Task: estimate the PBE+D3(BJ) result for Se2S (space group C2) (remark: doubtful).
Answer: static dielectric constant ε0 15.3

Task: estimate the PBE result for trigonal Sc5AlN6 (space group P31m, trigonal) (on the lattice of Ga5AlN6).
Answer: static dielectric constant ε0 11.1

Task: estimate the PBE result for KNbO3 (space group Amm2) (-1% uniaxial strain along [100]).
Answer: static dielectric constant ε0 42.6
In experiments on unstrained KNbO3 (Amm2), the static permittivity is 1000 (single crystal, component paired with r42).

Task: estimate the PBEsol result for rhombohedral KLaTe2 (space group R-3m, rhombohedral) (-3% uniaxial strain along [1-100], other dimensions held).
Answer: static dielectric constant ε0 12.9

Task: estimate the PBEsol result for orthorhombic ordered Hf0.5Ti0.5O2 (space group Pmc21, orthorhombic) (+1.5% biaxial strain in the (100) plane) (remark: doubtful: two programs disagree under PBEsol).
Answer: static dielectric constant ε0 15.4
When unstrained Hf0.5Ti0.5O2 (alloy, Pbcn) is measured, the static permittivity is 33 (293 K, dielectric measurement at 1 kHz).

Q: What does PBEsol give for 3R-ScCuO2 (+0.75% shear strain between [11-20] and [1-100])?
A: The static dielectric constant ε0 is 13.5.

Q: What does PBE give for GaAlP2 (space group P-4m2)?
A: The static dielectric constant ε0 is 11.7.

Q: What does PBE give for B5AlN6 (space group P31m)?
A: The static dielectric constant ε0 is 8.0.

Task: estimate the PBE result for zincblende ZnTe (remark: doubtful).
Answer: static dielectric constant ε0 11.9
As measured, it has a static permittivity of 10.4 (zincblende).

Task: estimate the PBEsol result for InScO3 (space group R-3) (on the lattice of InGaO3).
Answer: static dielectric constant ε0 12.9

Q: What does PBEsol give for tetragonal SrFCl (space group P4/nmm, tetragonal) (on the lattice of BaFCl) (remark: doubtful)?
A: The static dielectric constant ε0 is 27.0.
Measurements on unstrained SrFCl (P4/nmm) find a static permittivity of 7 (along c).

Q: What does PBEsol give for rhombohedral CdTiO3?
A: The static dielectric constant ε0 is 21.6.
In experiments on CdTiO3 (R-3), the static permittivity is 27 (powder, in the basal plane, infrared reflectance).

Q: What does PBEsol give for tetragonal Zn2SiO4 (space group I-42d, tetragonal)?
A: The static dielectric constant ε0 is 9.4.
When Zn2SiO4 (willemite, R-3) is measured, the static permittivity is 6.6 (ceramic, at microwave frequency).

Q: What does PBE give for Cu3TaS4 (space group P-43m) (on the lattice of Cu3TaSe4)?
A: The static dielectric constant ε0 is 5.8.

Task: estimate the PBEsol result for α-B (space group R-3m).
Answer: static dielectric constant ε0 9.7
Experiment gives B (phase not stated) a static permittivity of 13 (at 0.5 MHz).

Task: estimate the PBEsol result for trigonal ordered Ga0.5Al0.5N (space group P3m1, trigonal) (+2% uniaxial strain along [0001], other dimensions held).
Answer: static dielectric constant ε0 9.7

Q: What does PBE give for orthorhombic Al3AsSb2 (space group Imm2, orthorhombic) (remark: doubtful)?
A: The static dielectric constant ε0 is 13.2.

Task: estimate the PBE result for half-Heusler TiPtGe (space group F-43m).
Answer: static dielectric constant ε0 24.9

Task: estimate the PBEsol result for tetragonal ZnGa2S4 (space group I-42m, tetragonal).
Answer: static dielectric constant ε0 9.5

Task: estimate the PBE result for fluorite MgF2 (space group Fm-3m).
Answer: static dielectric constant ε0 10.8
Measurements on MgF2 (P42/mnm) find a static permittivity of 5 (bulk value).

Q: What does PBE+D3(BJ) give for rhombohedral ScSbSe2Te (space group R3m, rhombohedral)?
A: The static dielectric constant ε0 is 38.1.

Q: What does PBEsol give for orthorhombic Mg2ZnO3 (space group Pmmm, orthorhombic) (at 4.5 GPa)?
A: The static dielectric constant ε0 is 12.5.

Task: estimate the PBE result for K2Te (space group Fm-3m).
Answer: static dielectric constant ε0 6.2

Task: estimate the PBE result for zincblende BN (-0.8% biaxial strain in the (001) plane).
Answer: static dielectric constant ε0 6.9
When unstrained BN (F-43m) is measured, the static permittivity is 7.1 (300 K, infrared reflectivity).